{"formula": "ScNi₂P₂", "sg": "P3̄m1", "xc": "HSE", "density of states within about 0.2 eV of the Fermi level [states/eV per atom]": 0.548}
{"formula": "Sc₂InN₃", "sg": "Pmmm", "xc": "r²SCAN", "energy of formation [eV per atom]": -1.40}
{"formula": "YZrIn₄", "sg": "F4̄3m", "xc": "GGA-PBEsol", "energy of formation [eV per atom]": -0.27}
{"formula": "Pb₂Si", "sg": "I4̄m2", "xc": "HSE", "energy of formation [eV per atom]": 0.41}
{"formula": "Mg₄ZnCdSe₆", "sg": "C2/m", "xc": "r²SCAN", "hole mass (harmonic mean over directions) [m_e]": 0.856, "shear modulus (Hill average) [GPa]": 38.31, "Young's modulus (Hill average) [GPa]": 96.89, "Poisson's ratio (Hill average)": 0.265, "longitudinal speed of sound in a polycrystal [km/s]": 4.886}
{"formula": "CaAl2TiO6", "sg": "R3", "xc": "vdW-DF-cx", "remark": "doubtful: it includes the strain energy of another functional's geometry", "energy of formation [eV per atom]": -3.26}
{"formula": "Lu₂RuP", "sg": "Amm2", "case": "in the unit cell of La₂RuP", "xc": "LDA (VWN)", "density of states within about 0.2 eV of the Fermi level [states/eV per atom]": 0.599, "mean Fermi velocity [10⁵ m/s]": 3.304}
{"formula": "ordered CdSe₀.₂Te₀.₈", "sg": "R3m", "case": "biaxially strained by -3% in the (0001) plane", "xc": "HSE", "theoretical smallest direct gap [eV]": 1.156, "energy relative to the unstrained cell [meV/atom]": 14.82, "mean in-plane stress, positive in tension [GPa]": -2.376, "lab value": "unstrained CdSe0.2Te0.8 (alloy, F-43m): band gap = 1.43 eV (photoluminescence)"}
{"formula": "CSi7", "sg": "Pmm2", "xc": "r²SCAN", "elastic Debye temperature [K]": 721.1}
{"formula": "PdSnS4", "sg": "C2/m", "xc": "r2SCAN+rVV10", "energy of formation [eV per atom]": -0.47}
{"formula": "AgAlSe₂", "sg": "R3̄m", "xc": "PET-OMat-S (machine-learned potential)", "volume [Å³ per atom]": 23.9, "lab value": "AgAlSe2 (I-42d): volume = 23.83 Å³/atom (diffraction)"}
{"formula": "NbPtCu₄", "sg": "F4̄3m", "case": "biaxially strained by -0.8% in the (110) plane", "xc": "GGA-PBEsol", "remark": "without LO-TO splitting", "top optical phonon [cm⁻¹]": 394}
{"formula": "KI2", "sg": "C2/m", "xc": "GGA-PBEsol", "mean distance from the K site to its 9 nearest neighbours [Å]": 3.839}
{"formula": "K₂ThBr₆", "sg": "P3̄1m", "case": "+2% strain applied along the [112̄0] axis", "xc": "rVV10", "energy relative to the unstrained cell [meV/atom]": 0.586, "uniaxial stress, positive in tension [GPa]": 0.251}
{"formula": "ZnAl₄As₄S", "sg": "R3m", "case": "in the unit cell of ZnGa₄As₄S", "xc": "PET-OMat-S (machine-learned potential)", "lowest optical phonon at the zone centre (negative if imaginary) [cm⁻¹]": 51.15}
{"formula": "Ag₂ZnSiO₄", "sg": "I4̄2m", "xc": "GGA-PBEsol", "remark": "without LO-TO splitting", "top optical phonon [cm⁻¹]": 855}